{"formula": "WSiO4", "sg": "I4_1md", "xc": "WC", "remark": "doubtful: it includes the strain energy of another functional's geometry", "formation energy from the elements [eV/atom]": -2.29}
{"formula": "Ge6Se5S", "sg": "Imm2", "xc": "DFT (LDA)", "remark": "doubtful: it includes the strain energy of another functional's geometry", "formation energy from the elements [eV/atom]": -0.20}
{"formula": "CrRh5", "sg": "P-62m", "xc": "r2SCAN+rVV10", "formation energy from the elements [eV/atom]": -0.02}
{"formula": "ScIrCoIn", "sg": "F-43m", "xc": "PET-OMat-S (machine-learned potential)", "formation energy from the elements [eV/atom]": -0.44}
{"formula": "TaNi4Al5", "sg": "P4/mmm", "xc": "PET-OMat-S (machine-learned potential)", "formation energy from the elements [eV/atom]": -0.58}
{"formula": "CsY2Br7", "sg": "Cmmm", "xc": "AM05", "formation energy from the elements [eV/atom]": -1.91}
{"formula": "BaPt2InSn", "sg": "P21/m", "xc": "SevenNet-0 (machine-learned potential)", "formation energy from the elements [eV/atom]": -0.80}
{"formula": "SrPb2F6", "sg": "Immm", "xc": "mBEEF", "remark": "doubtful: it includes the strain energy of another functional's geometry", "formation energy from the elements [eV/atom]": -3.08}
{"formula": "Cu5Co3Ni6", "sg": "Cm", "xc": "PET-OMat-S (machine-learned potential)", "formation energy from the elements [eV/atom]": 0.06}
{"formula": "Ta4AlS8", "sg": "F-43m", "xc": "DFT-r2SCAN", "formation energy from the elements [eV/atom]": -1.24}
{"formula": "ordered La2S0.5Se2.5", "sg": "Immm", "xc": "DFT-r2SCAN", "formation energy from the elements [eV/atom]": -2.30}
{"formula": "Sc3NO3", "sg": "P2_1/m", "xc": "r2SCAN+D3(BJ)-ATM", "formation energy from the elements [eV/atom]": -3.35}
{"formula": "CaPdAs2", "sg": "Cmcm", "xc": "DFT-r2SCAN", "formation energy from the elements [eV/atom]": -0.80}
{"formula": "Cs3H2F", "sg": "Immm", "xc": "SCAN+rVV10", "remark": "doubtful: it includes the strain energy of another functional's geometry", "formation energy from the elements [eV/atom]": -1.16}
{"formula": "V12Zn3HgN2", "sg": "I4mm", "xc": "SevenNet-0 (machine-learned potential)", "formation energy from the elements [eV/atom]": -0.29}
{"formula": "ordered Ta3W0.5Mo0.5", "sg": "I4/mmm", "xc": "DFT-HSE06", "remark": "doubtful: it includes the strain energy of another functional's geometry", "formation energy from the elements [eV/atom]": -0.08}
{"formula": "Cu3TaSSe3", "sg": "R3m", "xc": "DFT-r2SCAN", "formation energy from the elements [eV/atom]": -0.64}
{"formula": "silver fluoride", "sg": "P6_3/mmc", "xc": "PET-MAD-S 1.6 (machine-learned potential)", "formation energy from the elements [eV/atom]": -1.17, "experimental value": "AgF (Fm-3m): formation enthalpy = -206.1 kJ/mol"}
{"formula": "In4AlGaAs4Sb2", "sg": "C2/m", "xc": "DFT-HSE06", "remark": "doubtful: it includes the strain energy of another functional's geometry", "formation energy from the elements [eV/atom]": -0.06}
{"formula": "NbV4Ru", "sg": "Amm2", "xc": "DFT-r2SCAN", "formation energy from the elements [eV/atom]": -0.19}
{"formula": "CsAc2F7", "sg": "Cmmm", "xc": "DFT-PBEsol", "formation energy from the elements [eV/atom]": -3.85}
{"formula": "lanthanum(III) tungstate", "sg": "C2/c", "xc": "DFT (LDA)", "remark": "doubtful: it includes the strain energy of another functional's geometry", "formation energy from the elements [eV/atom]": -2.97, "experimental value": "formation enthalpy = -4540 kJ/mol"}
{"formula": "In5P2As3", "sg": "C2", "xc": "PET-MAD-S 1.6 (machine-learned potential)", "formation energy from the elements [eV/atom]": -0.38}
{"formula": "ZrTiSi", "sg": "P4/nmm", "xc": "PET-OMAD-S (machine-learned potential)", "formation energy from the elements [eV/atom]": -0.84}